Computed values

compound	symmetry	case	theory	remark	result	lab value
W2MoGe3Si3	I4mm	(001) biaxial strain, ε = -2%	revTPSS	-	computed band gap 0.0 eV	-
Co2CuAl2	R3m	on the lattice of Ag2CuAl2	PBEsol	-	mean distance to the nearest neighbour 2.584 Å; mean distance from the Co site to its 12 nearest neighbours 2.700 Å	-
CaIrO3-type Ga2O3	Cmcm	-	HSE06@PBE	-	computed smallest direct gap 3.094 eV	Ga2O3 (β, C2/m): smallest direct gap 4.9 eV (ARPES)
hexagonal close-packed titanium	-	(0001) biaxial strain, ε = -1.6%	EAM (force field)	-	volume 17 Å³/atom	unstrained Ti (P63/mmc): volume 17.66 Å³/atom (diffraction)
gamma′-trinickel aluminide	-	uniaxial [001] strain of +2.4%	optB88-vdW	-	net moment 0.2 μB/atom	unstrained Ni3Al (L12, Pm-3m): saturation moment per atom 0.0575 μB
Ti4Sn2CN	P-3m1	-	PET-OMat-S (machine-learned potential)	without LO-TO splitting	top optical phonon 613 cm-1	-
Sr2IrNiO6	I4/m	-	optB88-vdW	-	net moment 0.5 μB/atom	-
BaMgGe	P4/nmm	-	MACE-MPA-0 (machine-learned potential)	-	energy of formation -0.5 eV/atom	-
Zr6CN5	P2/m	uniaxial [100] strain of +1.2%	PBEsol	-	volume 12 Å³/atom	-
Mn2AlSb	P21	+2% strain along the [001] axis, no transverse cell relaxation	PBE	-	net moment 1.1 μB/atom	-
TaW2MoS8	P-6m2	-	TPSS	-	density of states within about 0.4 eV of the Fermi level 0.172 states/eV per atom	-
BaTiO3	Amm2	-1.5% biaxial strain in the (010) plane	PET-OMat-S+D3(BJ) (machine-learned potential)	-	volume 13 Å³/atom	unstrained BaTiO3 (Amm2): volume 12.87 Å³/atom (diffraction)